First-principles data

compound	space group	case	measured	functional	volume [Å³ per atom]
TaHfSr2O6	P4/mmm	2 + 2 superlattice	-	MACE-MPA-0 (machine-learned potential)	13.8
Al2SbAs	P-4m2	2 + 2 superlattice	-	PET-OMAD-S+D3(BJ) (machine-learned potential)	25.1
TiZrSe4	P-3m1	-	TiZrSe4 (P2/m): volume = 23.13 Å³/atom (diffraction)	PBE+D3(BJ)	22.4
SnZrS3Te	P2	2 + 2 superlattice	-	GGA-PBEsol	30.4
A15 PtNb3	-	-	volume = 17.16 Å³/atom (diffraction)	SevenNet-l3i5 (machine-learned potential)	17.6
ZnHgSeTe	P3m1	-	-	PET-OMat-S+D3(BJ) (machine-learned potential)	28.8
LaTeCl	Pnma	-	-	GGA-PBE	28.7
Ga2SbAs	P-4m2	3 + 3 superlattice	-	GGA-PBEsol	25.5
Cs2AgAuO2	Amm2	2 + 2 superlattice	-	r2SCAN+D3(BJ)	29.5
Zn4Ni3Mn	P4/mmm	-	-	GGA-PBEsol	11.8
W2S3Se	P3m1	-	-	PBE+D3(BJ)	18.0
rock-salt hafnium nitride	Fm-3m	-	volume = 11.53 Å³/atom (diffraction)	GGA-PBE	11.7
Pb2SeS	P4/nmm	2 + 2 superlattice	-	MACE-MPA-0 (machine-learned potential)	28.8
rock-salt ZnS	Fm-3m	-	ZnS (8-layer polytype, P63mc): volume = 19.71 Å³/atom (diffraction)	r²SCAN	16.2
SnCsBrICl	P4/mmm	2 + 2 superlattice	-	GGA-PBEsol	39.8
Ni4Si3Ge	Pm	-	-	SevenNet-l3i5 (machine-learned potential)	12.5
Re6WMo	P-6m2	2 + 2 superlattice	-	PET-OMAD-S (machine-learned potential)	14.9
SnGeSi4	I-4m2	1 + 1 superlattice	-	GFN1-xTB (tight binding)	23.8
wurtzite zinc telluride	-	-	volume = 27.59 Å³/atom (diffraction)	Stillinger-Weber (force field)	28.4
GaAlCdS4	P2	2 + 2 superlattice	-	SevenNet-0 (machine-learned potential)	23.5
AgNaO	Pmmm	1 + 1 superlattice	AgNaO (I-4m2): volume = 17.37 Å³/atom (diffraction)	DFT-LDA	14.5
TaN	I41md	-	TaN (P6/mmm): volume = 11.31 Å³/atom (diffraction)	MACE-MPA-0 (machine-learned potential)	10.9
HfSSe	C2/m	-	-	rev-vdW-DF2	23.6
InCuAg2	Pmm2	-	-	GGA-PBE	17.6
LaScNb2O8	Cm	-	-	GGA-PBEsol	13.3
AuSnCu4Ag2	P3m1	1 + 1 superlattice	-	PET-OMAD-S (machine-learned potential)	15.3
NiPtCoMn	Pmmm	-	-	PET-OMat-S (machine-learned potential)	12.5
LaGdGe2Sn2	Pmm2	2 + 2 superlattice	-	GGA-PBE	26.9
wurtzite CdTe	P63mc	-	CdTe (F-43m): volume = 34.01 Å³/atom (diffraction)	GGA-PBE	36.3
ScVAl2Sb2	F222	-	-	DFT-LDA	18.4
NiPdAgSn	P4/mmm	2 + 2 superlattice	-	GGA-PBEsol	15.2
K2PtSeS	Pmmm	1 + 1 superlattice	-	DFT-LDA	23.9